We ran HSE06 on tetragonal Ag1 Nb1 O4 Rb2 (I-42m) (on the lattice of Rb2KNbO4) and found that its theoretical smallest direct gap is 3.568 eV.

We ran PBEsol on tetragonal ordered Zn<sub>0.5</sub>Cd<sub>0.5</sub>Te (P-4m2) and found that its theoretical smallest direct gap is 0.840 eV.

When tetragonal Mo1 S4 Sr1 (I4<sub>1</sub>/amd) (+4.5% biaxial strain in the (001) plane, other dimensions held) is calculated with M06-SX, the theoretical smallest direct gap is 2.348 eV.

When monoclinic ordered In<sub>0.25</sub>Ga<sub>0.5</sub>Al<sub>0.25</sub>As (Pm) is calculated with GLLB-SC, the theoretical smallest direct gap is 0.697 eV.

When orthorhombic Al1 F8 Nb1 (Amm2) is calculated with DD-r²SCANH, the theoretical smallest direct gap is 9.940 eV.

We ran GLLB-SC on monoclinic Ca1 Pb1 Sn1 Sr1 Te4 (P2/m) (+1% uniaxial strain along [010]) and found that its theoretical smallest direct gap is 2.146 eV.

We ran HSE06 on orthorhombic ordered Mg<sub>0.25</sub>Cd<sub>0.25</sub>Zn<sub>0.25</sub>Hg<sub>0.25</sub>Te (Pmm2) and found that its theoretical smallest direct gap is 1.472 eV.

We ran HSEsol on CdInSbSe (R3m) and found that its theoretical smallest direct gap is 0.311 eV.

We ran RS-DDH on trigonal I1 K1 Ni1 O6 (P312) (+2.4% uniaxial strain along [0001]) and found that its theoretical smallest direct gap is 3.619 eV and its median optical transition energy E<sub>med</sub> is 6.941 eV.

We ran HSE06+D3(BJ) on monoclinic O3 S1 (P2<sub>1</sub>/c) (+4.5% shear strain between [001] and [010]) and found that its theoretical smallest direct gap is 7.593 eV and its median optical transition energy E<sub>med</sub> is 13.16 eV.

We ran HSE06 on orthorhombic ordered Hg<sub>0.2</sub>Cd<sub>0.8</sub>S<sub>0.6</sub>Se<sub>0.4</sub> (Imm2) (on the lattice of HgZn4S3Se2) and found that its theoretical smallest direct gap is 1.853 eV.

We ran HSE06+D3 on C10H6O6 (C2/c) (at 6 GPa) and found that its theoretical smallest direct gap is 3.023 eV.

We ran HSE06 on orthorhombic Ag1 C2 N3 (Cmcm) and found that its theoretical smallest direct gap is 4.550 eV.

We ran revPBE0 on NiPbBr6 (R-3) and found that its theoretical smallest direct gap is 1.575 eV.

We ran mBEEF on rorisite (CaFCl) (+2.4% biaxial strain in the (001) plane, other dimensions held) and found that its theoretical smallest direct gap is 6.697 eV.

When cubic Ga1 Li3 N2 (Ia-3) (-3% biaxial strain in the (110) plane, other dimensions held) is calculated with HSE06, the theoretical smallest direct gap is 3.735 eV and the directionally averaged hole effective mass (harmonic mean) is 0.714 mₑ. In the lab, unstrained Ga1 Li3 N2 (Ia-3) shows an optical gap of 4.15 eV (optical absorbance).

When monoclinic As1 Ba1 F1 Te2 (C2/m) is calculated with HSE06+D3(BJ), the theoretical smallest direct gap is 0.396 eV and the directionally averaged hole effective mass (harmonic mean) is 0.066 mₑ.

We ran DD-RSH-CAM on tetragonal Nb1 O5 V1 (P4/nmm) and found that its theoretical smallest direct gap is 4.213 eV and its median optical transition energy E<sub>med</sub> is 9.022 eV.

When β-InSe (P6<sub>3</sub>/mmc) (at 1 GPa) is calculated with LDA, the theoretical smallest direct gap is 0.293 eV. In the lab, InSe (P63/mmc) shows a band gap of 1.34 eV (as the energy of the lowest free exciton, at 17 K, by optical absorption, on a single crystal).

We ran HSE06 on tetragonal YNbO<sub>4</sub> (I4<sub>1</sub>/a) (at 4 GPa) and found that its theoretical smallest direct gap is 5.768 eV. In experiments on YNbO4 (C2/c) at ambient pressure, the band gap is 4.1 eV (powder, absorption edge and luminescence excitation).

When trigonal F2 O6 P2 Ti1 (P-3) is calculated with r²SCAN+SOC, the theoretical smallest direct gap is 3.652 eV.

When orthorhombic N1 O2 Sr1 Ta1 (Ima2) (-4.5% biaxial strain in the (001) plane, other dimensions held) is calculated with CAM-B3LYP, the theoretical smallest direct gap is 4.773 eV. As measured, unstrained N1 O2 Sr1 Ta1 (perovskite, I4/mcm) has an optical gap of 2.2 eV (diffuse reflectance).

When triclinic Ga1 Nb2 O8 Sc1 (P-1) (+4.5% biaxial strain in the (010) plane) is calculated with HSE06, the theoretical smallest direct gap is 4.341 eV.

We ran PBEsol on triclinic Ag2 Ge1 S2 Se2 Sr1 (P1) (-3% biaxial strain in the (010) plane) (remark: doubtful: the gap is so narrow that the bands may be crossed or inverted) and found that its theoretical smallest direct gap is 0.123 eV.

When orthorhombic ordered In<sub>0.25</sub>Ga<sub>0.75</sub>P<sub>0.25</sub>Sb<sub>0.75</sub> (Amm2) (+1.5% biaxial strain in the (100) plane) is calculated with PBE0, the theoretical smallest direct gap is 1.029 eV and the median optical transition energy E<sub>med</sub> is 4.441 eV.

When HfO2 (Pbcn) (+1.5% uniaxial strain along [001]) is calculated with MS-PBEl, the theoretical smallest direct gap is 5.000 eV. As measured, unstrained HfO2 (monoclinic, P21/c) has a smallest direct gap of 5.61 eV (powder, 300 K, diffuse reflectance).

We ran vdW-DF-cx on hexagonal Cd5 Mg1 Se6 (P-62m) and found that its theoretical smallest direct gap is 0.535 eV.

When HI3 (P21/m) (at 4.5 GPa) is calculated with HSE06+D3, the theoretical smallest direct gap is 0.997 eV.

We ran HSE06 on Cs2NiH4 (I4/mmm) and found that its theoretical smallest direct gap is 2.964 eV.

When tetragonal Hf1 Li4 S4 (I-42m) is calculated with DD-RSH-CAM, the theoretical smallest direct gap is 5.488 eV.

When LiBiO2 (P63/mmc) is calculated with N12-SX, the theoretical smallest direct gap is 3.482 eV and the median optical transition energy E<sub>med</sub> is 6.760 eV.

When monoclinic Cu2 Ga2 Hg1 S5 (Cm) (on the lattice of Cu2HgIn2S5) is calculated with r2SCAN (remark: doubtful: the gap is so narrow that the bands may be crossed or inverted), the theoretical smallest direct gap is 0.051 eV.